Computed values

Al3LuLa2O9 in Cmmm, at 7.5 gigapascals / PBE / unit-cell parameter a 5.272 angstrom / unit-cell parameter b 15.78 angstrom / c lattice constant 3.721 angstrom / theoretical density 7.270 g/cm^3 / ⟨d_NN⟩ 2.004 angstrom / minimum first-shell coordination distance d_min of La 2.600 angstrom
Sb in Pm-3m / PBEsol / unit-cell parameter a 3.063 angstrom / theoretical density 7.033 g/cm^3 / ⟨d_NN⟩ 3.063 angstrom / minimum first-shell coordination distance d_min of Sb 3.063 angstrom / maximum distance from Sb to its first-shell neighbors 3.063 angstrom; vs experiment: a = 3.16 Å (diffraction); Sb (α, R-3m): density 6.68 g/cm³
ScBiO3 in Cc / PBEsol / unit-cell parameter a 9.834 angstrom / unit-cell parameter b 5.783 angstrom / c lattice constant 10.02 angstrom / theoretical density 7.423 g/cm^3 / ⟨d_NN⟩ 2.106 angstrom / interaxial angle β in the conventional cell 108.5 degrees
NbTaC2 in P-6, at 8 gigapascals / PBE / unit-cell parameter a 5.231 angstrom / c lattice constant 5.992 angstrom / theoretical density 10.45 g/cm^3 / ⟨d_NN⟩ 2.151 angstrom / minimum first-shell coordination distance d_min of Nb 2.139 angstrom / maximum distance from Nb to its first-shell neighbors 2.180 angstrom
Cd5S2SeTe2 in R3m, -2.25% uniaxial strain parallel to [0001] / r²SCAN / unit-cell parameter a 4.412 angstrom / c lattice constant 52.62 angstrom / theoretical density 5.393 g/cm^3 / ⟨d_NN⟩ 2.617 angstrom / minimum first-shell coordination distance d_min of Cd 2.525 angstrom / maximum distance from Cd to its first-shell neighbors 2.815 angstrom
Ge3C in P63mc, +2.25% isotropic strain within the (0001) plane / PBE / unit-cell parameter a 3.739 angstrom / c lattice constant 12.22 angstrom / theoretical density 5.160 g/cm^3 / ⟨d_NN⟩ 2.162 angstrom / minimum first-shell coordination distance d_min of C 2.011 angstrom / maximum distance from C to its first-shell neighbors 2.235 angstrom
In9Fe4Sm11 in Cmmm / PBE / unit-cell parameter a 14.67 angstrom / unit-cell parameter b 21.91 angstrom / c lattice constant 3.784 angstrom
Ga4In4SSe7 in Pm, -1.2% uniaxial strain parallel to [010] / r2SCAN+D3(BJ) / unit-cell parameter a 6.698 angstrom / unit-cell parameter b 3.813 angstrom / c lattice constant 16.56 angstrom / theoretical density 5.194 g/cm^3 / ⟨d_NN⟩ 2.527 angstrom / minimum first-shell coordination distance d_min of In 2.602 angstrom
MoTiZr2Se8 in P2/m, -4.5% uniaxial strain parallel to [010] / PBE+D3(BJ) / unit-cell parameter a 6.203 angstrom / unit-cell parameter b 3.390 angstrom / c lattice constant 12.09 angstrom / theoretical density 6.258 g/cm^3 / ⟨d_NN⟩ 2.575 angstrom / minimum first-shell coordination distance d_min of Se 2.535 angstrom
Ni2YSi2 in I4/mmm / PBEsol / unit-cell parameter a 3.927 angstrom / c lattice constant 9.460 angstrom / theoretical density 5.975 g/cm^3 / ⟨d_NN⟩ 2.430 angstrom / minimum first-shell coordination distance d_min of Y 3.026 angstrom / maximum distance from Y to its first-shell neighbors 3.074 angstrom; vs experiment: a = 3.955, c = 9.568 Å (powder, X-ray diffraction)
trigonal Te, -0.8% uniaxial strain parallel to [1-100] / PBEsol / unit-cell parameter a 4.290 angstrom / c lattice constant 5.975 angstrom / theoretical density 6.641 g/cm^3 / ⟨d_NN⟩ 2.912 angstrom / minimum first-shell coordination distance d_min of Te 2.912 angstrom / maximum distance from Te to its first-shell neighbors 2.914 angstrom; vs experiment: unstrained Te (hexagonal (A8), P3121): a = 4.457, c = 5.929 Å (293 K); unstrained Te (hexagonal-rhombohedral, P3121): density 6.24 g/cm³ (293 K)
GaBAsSb in Pmm2, -1.5% uniaxial strain along [100] / PBE / unit-cell parameter a 3.777 angstrom / unit-cell parameter b 3.889 angstrom / c lattice constant 5.693 angstrom / theoretical density 5.504 g/cm^3 / ⟨d_NN⟩ 2.300 angstrom / minimum first-shell coordination distance d_min of As 2.211 angstrom
Zr4Nb2C3N3 in P-3m1, +1.2% uniaxial strain along [11-20] / PBEsol / unit-cell parameter a 3.217 angstrom / c lattice constant 15.70 angstrom / theoretical density 7.366 g/cm^3 / ⟨d_NN⟩ 2.255 angstrom / minimum first-shell coordination distance d_min of C 2.213 angstrom / maximum distance from C to its first-shell neighbors 2.293 angstrom
ZnCdTe2 in P63mc / PBE / unit-cell parameter a 4.517 angstrom / c lattice constant 14.86 angstrom / theoretical density 5.476 g/cm^3 / ⟨d_NN⟩ 2.725 angstrom
Al3InO6 in Cm / PBEsol / unit-cell parameter a 11.05 angstrom / unit-cell parameter b 2.970 angstrom / c lattice constant 6.338 angstrom / theoretical density 4.837 g/cm^3 / ⟨d_NN⟩ 1.870 angstrom / interaxial angle β in the conventional cell 105.6 degrees
FeCo in P-6m2, -1% isotropic strain within the (0001) plane / PBE / unit-cell parameter a 2.474 angstrom / c lattice constant 4.234 angstrom / theoretical density 8.490 g/cm^3 / ⟨d_NN⟩ 2.474 angstrom / minimum first-shell coordination distance d_min of Fe 2.474 angstrom / maximum distance from Fe to its first-shell neighbors 2.554 angstrom; vs experiment: unstrained FeCo (phase not stated): density 8031 kg/m³, or 8.031 g/cm³
BaFe2Al9 in P6/mmm / PBE / unit-cell parameter a 7.998 angstrom / c lattice constant 3.942 angstrom; vs experiment: a = 8.019, c = 3.935 Å (300 K, neutron powder diffraction)
B31 NiSi, -2.4% isotropic strain within the (001) plane / PBEsol / unit-cell parameter a 4.996 angstrom / unit-cell parameter b 3.270 angstrom / c lattice constant 5.662 angstrom / theoretical density 6.232 g/cm^3 / ⟨d_NN⟩ 2.248 angstrom / minimum first-shell coordination distance d_min of Ni 2.248 angstrom; vs experiment: NiSi (Pnma): a = 5.15, b = 3.35, c = 5.6 Å (powder, X-ray diffraction, on the paper's own axes); unstrained NiSi (B31 (MnP type), Pnma): density 5.86 g/cm³
Cd4Te3Se in P-43m / PBE / unit-cell parameter a 6.515 angstrom / theoretical density 5.472 g/cm^3 / ⟨d_NN⟩ 2.774 angstrom / minimum first-shell coordination distance d_min of Se 2.725 angstrom / maximum distance from Se to its first-shell neighbors 2.725 angstrom
In6Se7 in P21/m, +1% uniaxial strain parallel to [100] / PBE / unit-cell parameter a 9.715 angstrom / unit-cell parameter b 4.135 angstrom / c lattice constant 18.00 angstrom / theoretical density 5.809 g/cm^3 / ⟨d_NN⟩ 2.757 angstrom / minimum first-shell coordination distance d_min of In 2.684 angstrom; vs experiment: In6Se7 (P21/m): a = 9.433 Å (on the paper's own axes)
Al3Cu2Ag in Fmm2 / r²SCAN / unit-cell parameter a 4.726 angstrom / unit-cell parameter b 8.898 angstrom / c lattice constant 8.411 angstrom / theoretical density 5.933 g/cm^3 / ⟨d_NN⟩ 2.503 angstrom / minimum first-shell coordination distance d_min of Cu 2.363 angstrom
SnTi2Pb3O9 in P4/mmm, at 12 gigapascals / r²SCAN / unit-cell parameter a 3.919 angstrom / c lattice constant 11.71 angstrom / theoretical density 9.048 g/cm^3 / ⟨d_NN⟩ 2.095 angstrom / minimum first-shell coordination distance d_min of Pb 2.729 angstrom / maximum distance from Pb to its first-shell neighbors 2.830 angstrom
Na2NiInF7 in Imma / PBE+U / unit-cell parameter a 7.508 angstrom / unit-cell parameter b 10.66 angstrom / c lattice constant 7.671 angstrom
GaCuAsCl in I212121 / PBE / unit-cell parameter a 5.794 angstrom / unit-cell parameter b 5.955 angstrom / c lattice constant 10.76 angstrom / theoretical density 4.360 g/cm^3 / ⟨d_NN⟩ 2.417 angstrom / minimum first-shell coordination distance d_min of As 2.336 angstrom